* Heusler Ag2GdIn: DFT-r2SCAN (remark: without LO-TO splitting) highest phonon wavenumber at q = 0 (without LO–TO splitting) 131 cm⁻¹
* triclinic FLiO4PV [P-1]: r²SCAN+U (remark: without LO-TO splitting) highest phonon wavenumber at q = 0 (without LO–TO splitting) 1113 cm⁻¹
* monoclinic Ba2S4Si [P21/m]: r²SCAN+rVV10 (remark: without LO-TO splitting) highest phonon wavenumber at q = 0 (without LO–TO splitting) 537 cm⁻¹
* monoclinic CoGeOS [P21/m]: r²SCAN+rVV10 (remark: has imaginary modes; without LO-TO splitting) highest phonon wavenumber at q = 0 (without LO–TO splitting) 610 cm⁻¹
* monoclinic HoLiO2 [P21/c]: DFT-r2SCAN (remark: without LO-TO splitting) highest phonon wavenumber at q = 0 (without LO–TO splitting) 647 cm⁻¹
* monoclinic GePdS2Se [C2/m]: r²SCAN+rVV10 (remark: without LO-TO splitting) highest phonon wavenumber at q = 0 (without LO–TO splitting) 415 cm⁻¹
* triclinic C10H16O4S2 [P-1]: r²SCAN+rVV10 (remark: without LO-TO splitting) highest phonon wavenumber at q = 0 (without LO–TO splitting) 3132 cm⁻¹
* orthorhombic N2O6Sr [Fdd2]: DFT-r2SCAN (remark: without LO-TO splitting) highest phonon wavenumber at q = 0 (without LO–TO splitting) 1477 cm⁻¹
* rhombohedral O25P6Si5 [R-3]: DFT-r2SCAN (remark: without LO-TO splitting) highest phonon wavenumber at q = 0 (without LO–TO splitting) 1323 cm⁻¹
* orthorhombic Cs2P2Se6 [Immm]: r²SCAN+rVV10 (remark: without LO-TO splitting) highest phonon wavenumber at q = 0 (without LO–TO splitting) 509 cm⁻¹
* tetragonal Ba4O5Pb [I4]: DFT-r2SCAN (remark: has imaginary modes; without LO-TO splitting) highest phonon wavenumber at q = 0 (without LO–TO splitting) 405 cm⁻¹
* triclinic Ag3F12Sb [P-1]: PBEsol+U (remark: without LO-TO splitting) highest phonon wavenumber at q = 0 (without LO–TO splitting) 653 cm⁻¹
* P2TeO7 [P-1]: DFT-r2SCAN (remark: without LO-TO splitting) highest phonon wavenumber at q = 0 (without LO–TO splitting) 1239 cm⁻¹
* tetragonal Co2CuF6 [P42/mnm]: r²SCAN+U (remark: has imaginary modes; without LO-TO splitting) highest phonon wavenumber at q = 0 (without LO–TO splitting) 524 cm⁻¹
* monoclinic Ag2O4Te [C2/m]: DFT-r2SCAN (remark: without LO-TO splitting) highest phonon wavenumber at q = 0 (without LO–TO splitting) 689 cm⁻¹
* cubic ordered GaAs0.75P0.25 [P-43m]: DFT-r2SCAN (remark: without LO-TO splitting) highest phonon wavenumber at q = 0 (without LO–TO splitting) 342 cm⁻¹
* rocksalt BaPo: r²SCAN+rVV10 (remark: without LO-TO splitting) highest phonon wavenumber at q = 0 (without LO–TO splitting) 86 cm⁻¹
* hexagonal MoSSe [P-6m2]: r²SCAN+rVV10 (remark: without LO-TO splitting) highest phonon wavenumber at q = 0 (without LO–TO splitting) 460 cm⁻¹ [observed: MoSSe (Janus 2H-type monolayer, P3m1): highest zone-centre phonon 441 cm⁻¹ (monolayer, 298 K, Raman)]
* trigonal Sb2Se6Sn3 [P-3]: r²SCAN+rVV10 (remark: has imaginary modes; without LO-TO splitting) highest phonon wavenumber at q = 0 (without LO–TO splitting) 211 cm⁻¹
* laurite (RuS2): DFT-r2SCAN (remark: without LO-TO splitting) highest phonon wavenumber at q = 0 (without LO–TO splitting) 430 cm⁻¹
* B-type AlP3O9 [P21/c]: DFT-r2SCAN (remark: without LO-TO splitting) highest phonon wavenumber at q = 0 (without LO–TO splitting) 1360 cm⁻¹
* orthorhombic K2MoS4 [Pnma]: r²SCAN+rVV10 (remark: without LO-TO splitting) highest phonon wavenumber at q = 0 (without LO–TO splitting) 515 cm⁻¹
* In3VF6 [Pnnm]: r²SCAN+U (remark: has imaginary modes; without LO-TO splitting) highest phonon wavenumber at q = 0 (without LO–TO splitting) 522 cm⁻¹
* monoclinic CaO8P2Si [C2/m]: DFT-r2SCAN (remark: without LO-TO splitting) highest phonon wavenumber at q = 0 (without LO–TO splitting) 1235 cm⁻¹